First-principles data

* Ir6LiAl5 (Cmmm), +1% uniaxial strain along [001]: r2SCAN volume 13.2 Å³ per atom
* CoSnO3 (R-3, rhombohedral), -3% [0001] uniaxial strain: r2SCAN volume 11.2 Å³ per atom
* Zr4Cu3 (I4/mmm, tetragonal): PET-OMAD-S (machine-learned potential) shear modulus (VRH average) 40.76 GPa, polycrystalline Young's modulus (Hill) 108.9 GPa, C11 145.0 GPa, C12 86.26 GPa, C13 97.71 GPa, C33 142.8 GPa
* W2MoCo (R-3m, rhombohedral): HSE06 D(E) averaged from about 0.2 eV below to about 0.2 eV above EF 0.558 states/eV per atom, spin polarisation of the electronic states near the Fermi level -5.70 %, largest local spin magnetic moment μ_spin 1.980 μB
* Mg2CuInSe4 (P1), Cm order with 54% unlike pairs: LDA theoretical VBM–CBM gap 0.00 eV
* C4H5N3Se5 (P-1, triclinic): rVV10 mass per unit volume 3.055 g/cm3, average nearest-neighbor distance 1.433 Å, a 7.431 Å, cell parameter along the b axis 8.004 Å, c 10.07 Å, Se-site bond distance averaged over the first neighbor shell 1.711 Å
* AgAlO2 (P63/mmc), -1.2% biaxial strain in the (11-20) plane: MS0 volume 10.8 Å³ per atom [experiment: unstrained AgAlO2 (P63/mmc): volume 11.09 Å³/atom (diffraction)]
* Nb3VSe10 (Pm, monoclinic), biaxially strained by +1% in the (001) plane: r2SCAN+D3(BJ) strain energy per atom 1.484 meV per atom, mean in-plane stress σ∥ (positive = tensile) 0.953 GPa